DFT results

In the lab, unstrained LaNbO4 (C2/c) shows a volume of 13.95 Å³/atom (diffraction). Within r²SCAN, fergusonite lanthanum niobate (space group #15) (-2% isotropic strain within the (010) plane) is found to have a V/N of 13.7 Å^3/atom.

Within PET-OMat-S (machine-learned potential), ordered Cd0.25Zn0.75O (space group #166) is found to have a bulk modulus B0 of 151 GPa.

ordered AlP0.6As0.4 (space group #44) was studied in GGA-PBEsol, where its n_avg (long-wavelength limit, mean over directions) equals 2.969.

Within rVV10, ZrTi2SnS8 (space group #10) (+1.5% biaxial strain in (001), no Poisson relaxation) is found to have a softest optical mode frequency at q = 0 (negative if unstable) of -116.8 1/cm.

Within GGA-PBEsol, BaY (space group P-6m2) (remark: doubtful) is found to have a ρph(300 K) in the ab plane of 90.12 μΩ cm, a phonon-limited resistivity along the c axis at 300 K of 152.7 μΩ cm and a dimensionless electron–phonon coupling λel-ph of 0.846.

K2MgZnSTe2 (space group #8) was studied in GGA-PBEsol, where its ΔEf equals -0.96 eV per atom.

MgWS4 (space group #13) was studied in GGA-PBEsol, where its softest optical mode frequency at q = 0 (negative if unstable) equals 45.74 1/cm.

BaSrSn2N4 (space group #82) (+0.5% strain applied along the [110] axis) was studied in HSE, where its calculated Eg equals 2.27 eV.